Simulation summary

Formula	Space group	Case	Method	Mean atomic volume [Å³ per atom]	measured
AlB$_5$N$_6$	P3m1	-	PBE+D3(BJ)	10.4	-
ordered Hf$_{0.25}$Zr$_{0.5}$Ti$_{0.25}$Si	Pm	-	SevenNet-0 (machine-learned potential)	17.0	-
Mn$_3$PtZn$_4$	Cmmm	spins alternating (100) planes	PBEsol	13.2	-
rock-salt CsCl	Fm-3m	at 2 GPa	PBE	39.8	CsCl (Fm-3m) at ambient pressure: volume 43.24 Å³/atom (diffraction)